DFT results

[TPSS] zinc-blende GaSb [F-43m], (110) surface, 17.6 Å film: conduction band minimum below the vacuum level = 4.0 eV [lab value: electron affinity = 4.06 eV (single crystal, (110) face, photoelectric threshold minus gap)]
[PBE] Ag2Cd [Immm], (001) surface, 13.5 Å film: calculated energy band gap = 0.0 eV
[PBEsol] ThRu2 [No. 141], neutral Ru monovacancy, (001) biaxial strain ε = +1%, 24-atom cell, Th-rich limit: formation energy E_f = 1.3 eV
[r2SCAN] AlB2-type yttrium diboride(11-20) surface, film thickness 11.5 Å: work function Φ = 3.0 eV
[PBE] Ta2MoCo [No. 225] (remark: without LO-TO splitting): highest-frequency Γ mode without LO–TO splitting = 233 cm^-1
[revPBE] PbCl2-type barium fluoride(001) surface, film thickness 16.0 Å: calculated energy band gap = 5.7 eV [lab value: bulk BaF2 (Fm-3m): band gap = 10.5 eV]
[PBE] elemental silver, (111)-oriented slab, ca. 7 Å thick, outermost silver exchanged for iron: electronic DOS in a window of about ±0.2 eV centered on the Fermi energy = 1.642 states/eV per atom, spin polarization around the Fermi energy = -78.65 %, highest spin magnetic moment among all atomic sites = 3.048 μ_B
[PBE+D3(BJ)] BiSbTe3 [R3m], sheet, 3 layers: average electron effective mass = 0.09 m₀
[PBEsol] chromium sulfur bromide, two-dimensional structure: unit-cell edge length a = 3.488 Å, b lattice parameter = 4.666 Å, nearest-neighbor distance averaged over all atoms = 2.401 Å, out-of-plane distance between the outermost atoms = 5.596 Å, average distance d_avg from S to the 4 nearest atoms = 2.367 Å
[r2SCAN] Ga2SeS [No. 186], neutral Se monovacancy, referenced to the elemental phases, 32 atoms per supercell, biaxial ε∥ = -1.5% in (0001) (remark: doubtful: it includes the strain energy of another functional's geometry): formation energy E_f = 2.7 eV
[WC] InGa2P3 [P3m1], neutral O interstitial, 24-atom cell, from the pure elements (remark: doubtful: it includes the strain energy of another functional's geometry): formation energy E_f = -1.3 eV
[HSE06+D3(BJ)] sodium bismuthide [No. 225], Ge substitutional on Bi, substitution level 1/8 (remark: doubtful: the moment doesn't fit the electron count, so bands are partly filled on this k-mesh): calculated energy separation between the highest filled and lowest empty states = 0.000 eV, total spin magnetic moment of the cell = 1.25 μ_B, highest spin magnetic moment among all atomic sites = 0.319 μ_B